First-principles data

[LDA] Y2In3GaN6 [Pmm2], at 4 GPa: atomic volume = 12.3 Å³/atom
[PET-OMat-S (machine-learned potential)] In2GaNAs2 [Imm2]: bulk modulus B = 65 GPa
[r2SCAN+SOC] Ge2SnTiO6 [Fm-3m], at 3 gigapascals: atomic volume = 12.0 Å³/atom
[PET-MAD-S 1.6 (machine-learned potential)] TaRu11 [R32]: E_f = -0.07 eV atom⁻¹
[r²SCAN] Zr3Al3C5 [P63/mmc]: E_f = -0.75 eV atom⁻¹
[GGA-PBE] B2 TiRu, +3% uniaxial strain parallel to [001]: density of electronic states g(E) within roughly 0.2 eV on either side of the Fermi level = 0.276 states/eV per atom, average Fermi velocity = 6.150 10⁵ m/s, stress along the uniaxial loading direction (positive for tension) = 9.286 GPa
[LDA] CuMnTe2 [R-3m] (remark: doubtful: it includes the strain energy of another functional's geometry): E_f = 0.17 eV atom⁻¹
[PBE+U] Ag6CuCrF12 [R-3]: net spin moment = 0.05 Bohr magnetons per atom
[PET-OMat-S (machine-learned potential)] Ruddlesden-Popper Sr3Mo2O7: atomic volume = 14.3 Å³/atom
[GGA-PBEsol] iron vanadate (FeVO4) [F222]: density of electronic states g(E) within roughly 0.4 eV on either side of the Fermi level = 0.264 states/eV per atom, maximum atom-resolved spin moment = 3.456 μ_B; vs measured: FeVO4 (P-1): ordered moment 4.51 μB (for Fe, the largest of three sites, along the ellipse's major axis, at 2 K, by neutron diffraction)
[GGA-PBEsol] K2CoNiF6 [P4/mmm], under biaxial strain of -0.5% in the (001) plane (remark: doubtful: the run may have ended in a false, metastable or unconverged electronic or spin state): net spin moment = 0.34 Bohr magnetons per atom
[SCAN] Cd8S3Te5 [P3m1]: calculated smallest valence-to-conduction band gap at the same k-point = 0.374 eV
[LDA] Ge2Ti2Te5 [P-3m1]: density of electronic states g(E) within roughly 0.2 eV on either side of the Fermi level = 0.756 states/eV per atom
[r²SCAN] SrAgAs [P63/mmc]: lowest zone-center optical phonon frequency (negative if imaginary) = 59.22 1/cm
[WC] Cd2SnSiN4 [Pc]: calculated electronic band gap = 0.61 eV
[GGA-PBE] MnNi2Ge2 [Cmcm], under biaxial strain of -3% in the (100) plane (remark: doubtful): density of electronic states g(E) within roughly 0.2 eV on either side of the Fermi level = 1.434 states/eV per atom, strain energy Es = 13.81 meV per atom, mean biaxial stress (tension positive) = -5.602 GPa
[GGA-PBEsol] MgGeSe3, 2D form (remark: doubtful): workfunction = 6.41 eV
[SevenNet-0 (machine-learned potential)] PtPb3Se2Te2 [Pm] (remark: without LO-TO splitting): highest-frequency Γ mode without LO–TO splitting = 210 1/cm
[PET-MAD-S 1.6 (machine-learned potential)] zirconium titanate (ZrTiO4) [Cmmm], under biaxial strain of +2% in the (001) plane: atomic volume = 11.9 Å³/atom
[PBE0@PBE] W2S3Se [P-3m1]: calculated electronic band gap = 1.69 eV
[GGA-PBEsol] MgZn2 [Fd-3m], at the lattice parameters of MgCu2: average distance from each atom to its closest neighbor = 2.595 angstrom, average distance from the Zn site to its 6 nearest neighbors = 2.454 angstrom
[GGA-PBEsol] Pt3PdGeSi3 [Pm], -1.2% uniaxial strain parallel to [010]: distance from Pt to its farthest first-shell neighbor = 2.984 angstrom, strain averaged over the two transverse directions = 0.446 %
[GGA-PBEsol] rutile-type chromium dioxide: lattice constant a = 4.400 angstrom, cell length c = 2.895 angstrom, mass per unit volume = 4.978 g/cm^3, average distance from each atom to its closest neighbor = 1.887 angstrom, minimum first-shell coordination distance d_min of Cr = 1.887 angstrom, distance from Cr to its farthest first-shell neighbor = 1.895 angstrom; vs measured: a = 4.41 Å, density 4.89 g/cm³ (tetragonal, 298 K)
[PBE+D4] Al2PAs [R3m]: elastic stiffness constant C13 = 40.66 GPa, elastic stiffness constant C33 = 158.8 GPa, elastic stiffness constant C44 = 39.54 GPa
[SevenNet-l3i5 (machine-learned potential)] Cu2InGaSe4 [I-42m]: atomic volume = 23.9 Å³/atom
[MACE-MPA-0 (machine-learned potential)] TmLa [P-6m2]: E_f = 0.05 eV atom⁻¹
[MACE-MPA-0+D3(BJ) (machine-learned potential)] CoSbS [P213], -1.6% biaxial strain in the (001) plane: lowest zone-center optical phonon frequency (negative if imaginary) = 120.6 1/cm
[CHGNet 0.3.0 (machine-learned potential)] antifluorite rubidium selenide [Fm-3m]: polycrystalline longitudinal elastic wave velocity vl = 2.994 km s⁻¹, transverse acoustic velocity vT in polycrystalline form = 1.530 km s⁻¹, Debye temperature from elastic wave velocities = 144.2 K
[GGA-PBEsol] antiperovskite Sc3BPb (remark: without LO-TO splitting): highest-frequency Γ mode without LO–TO splitting = 479 1/cm
[GGA-PBE] lanthanum gallate (LaGaO3) [Imma], +1.5% uniaxial strain parallel to [001]: distance from La to its farthest first-shell neighbor = 2.516 angstrom, strain averaged over the two transverse directions = -0.451 %
[PET-OMat-S (machine-learned potential)] Y3Sc2InN6 [Cm]: bulk modulus B = 165 GPa
[GGA-PBEsol] wurtzite SiGe, +1.2% uniaxial strain parallel to [11-20]: atomic volume = 21.6 Å³/atom